Task: estimate the PBEsol result for Sc6FeInTe (P-6).
Answer: shear modulus 43 GPa and Young's modulus 109 GPa

Task: estimate the r2SCAN+rVV10 result for InGeAsSe (R3m).
Answer: shear modulus 19 GPa and Young's modulus 48 GPa

Task: estimate the r2SCAN result for LiLu2AgMg8S12 (C2).
Answer: shear modulus 49 GPa and Young's modulus 120 GPa

Q: What does r2SCAN+rVV10 give for Al₄SnGeSb₄ (R3m)?
A: The shear modulus is 32 GPa and the Young's modulus is 82 GPa.

Q: What does r2SCAN give for CsKrF₃ (Cmmm)?
A: The shear modulus is 7 GPa and the Young's modulus is 18 GPa.

Task: estimate the r2SCAN result for Ba₄TiTa₃O₁₂ (P4/mmm).
Answer: shear modulus 104 GPa and Young's modulus 261 GPa

Q: What does r2SCAN+U give for Ra₂CaWO₆ (Fm3̄m)?
A: The shear modulus is 70 GPa and the Young's modulus is 175 GPa.

Q: What does r2SCAN+rVV10 give for barium iodate (C2/c)?
A: The shear modulus is 20 GPa and the Young's modulus is 48 GPa.

Q: What does r2SCAN+rVV10 give for Pt₂HfS₆ (P3m1)?
A: The shear modulus is 28 GPa and the Young's modulus is 71 GPa.

Q: What does r2SCAN+rVV10 give for K₂In₂BiAs (P4/nmm)?
A: The shear modulus is 5 GPa and the Young's modulus is 14 GPa.

Q: What does PBEsol give for LuHfPbC (P63mc)?
A: The shear modulus is 75 GPa and the Young's modulus is 184 GPa.

Q: What does r2SCAN give for La₂YMg₂ (R3̄m)?
A: The shear modulus is 20 GPa and the Young's modulus is 51 GPa.

Q: What does r2SCAN+U give for Cu₃Mo₂O₉ (P1̄)?
A: The shear modulus is 26 GPa and the Young's modulus is 65 GPa.

Task: estimate the r2SCAN+rVV10 result for W₄B₄Se₁₁S (P3̄m1).
Answer: shear modulus 39 GPa and Young's modulus 93 GPa

Q: What does r2SCAN give for NaSrCaGeN3 (C2/m)?
A: The shear modulus is 50 GPa and the Young's modulus is 126 GPa.

Task: estimate the r2SCAN result for manganese monoboride (Cmcm).
Answer: shear modulus 197 GPa and Young's modulus 469 GPa

Q: What does r2SCAN give for Sr₂NiO₄ (Fd3̄m)?
A: The shear modulus is 41 GPa and the Young's modulus is 108 GPa.

Q: What does r2SCAN+U give for CsTaW₆SbO₂₄(NO₂) (P1)?
A: The shear modulus is 66 GPa and the Young's modulus is 166 GPa.

Q: What does r2SCAN give for Ca₃Sc₄O₈ (Cmcm)?
A: The shear modulus is 88 GPa and the Young's modulus is 220 GPa.

Q: What does r2SCAN give for MgNiAl₂ (Cmcm)?
A: The shear modulus is 51 GPa and the Young's modulus is 129 GPa.

Task: estimate the r2SCAN result for cubic perovskite BaFeO₃.
Answer: shear modulus 99 GPa and Young's modulus 246 GPa

Task: estimate the r2SCAN+rVV10 result for K2MgTe2 (Cmc21).
Answer: shear modulus 11 GPa and Young's modulus 27 GPa

Q: What does r2SCAN give for B2 ruthenium aluminide (Pm3̄m)?
A: The shear modulus is 116 GPa and the Young's modulus is 297 GPa.
When it is measured, the shear modulus is 106 GPa (polycrystal, experimental column of Table 8) and the Young's modulus is 267 GPa.

Task: estimate the r2SCAN result for Pd₂BeSi (P2₁).
Answer: shear modulus 72 GPa and Young's modulus 191 GPa

Task: estimate the r2SCAN result for indium sulfide (R3̄m).
Answer: shear modulus 16 GPa and Young's modulus 40 GPa

Q: What does r2SCAN give for Hf3Co3SnSb2 (Imm2)?
A: The shear modulus is 71 GPa and the Young's modulus is 183 GPa.

Q: What does r2SCAN+rVV10 give for Cs₂TeSe₂ (Cmc2₁)?
A: The shear modulus is 10 GPa and the Young's modulus is 24 GPa.

Q: What does r2SCAN give for Sc₂MgO (R3̄m)?
A: The shear modulus is 42 GPa and the Young's modulus is 107 GPa.

Q: What does PBEsol give for BaBe₄As₃ (P4/mmm)?
A: The shear modulus is 28 GPa and the Young's modulus is 75 GPa.

Task: estimate the r2SCAN result for RuOsIr4Zn2Ga4Ge4 (Pnn2).
Answer: shear modulus 86 GPa and Young's modulus 222 GPa

Task: estimate the r2SCAN result for LiZnInAsP (P3m1).
Answer: shear modulus 37 GPa and Young's modulus 92 GPa

Q: What does r2SCAN give for BaCaCu4O8 (Cmmm)?
A: The shear modulus is 27 GPa and the Young's modulus is 72 GPa.